Simulation summary

B2 CoFe in Pm-3m, -1.2% biaxial strain in the (110) plane by HISS => volume per atom 11.6 Å³/atom [observed: unstrained CoFe (Pm-3m): volume 11.66 Å³/atom (diffraction)]
Cs2K2OCl2 in No. 139 by MS-B86bl => volume per atom 37.3 Å³/atom
CuAl2-type Ta2Ni in I4/mcm by HISS => volume per atom 15.3 Å³/atom [observed: volume 15.69 Å³/atom (diffraction)]
Sc2ZrSe4 in Cmmm by DFT (r2SCAN) => volume per atom 22.6 Å³/atom
In4N2PAs in No. 121 by DFT (r2SCAN) => volume per atom 20.8 Å³/atom
lithium hafnium iridium germanide LiHfIrGe in No. 216 by DFT (r2SCAN) => volume per atom 15.0 Å³/atom
Ca2Cu2AsSb in No. 187, (10-10) in-plane biaxial strain of +2.4% by DFT (LDA) => volume per atom 21.1 Å³/atom
cuprite Cu2O by optB88-vdW => volume per atom 13.2 Å³/atom [observed: volume 12.97 Å³/atom (diffraction)]
RbK2I3 in P-3m1 by mBEEF => volume per atom 47.6 Å³/atom
cobalt silicide Co3Si in No. 221, (111) in-plane biaxial strain of +1.5% by AM05 => volume per atom 10.3 Å³/atom
sodium lithium arsenide Na2LiAs9 in No. 12 by DFT (PBEsol) => volume per atom 21.1 Å³/atom
magnesium zinc nitride Mg2ZnN2 in No. 139, (100) in-plane biaxial strain of -3.6% by DFT (PBEsol) => volume per atom 11.1 Å³/atom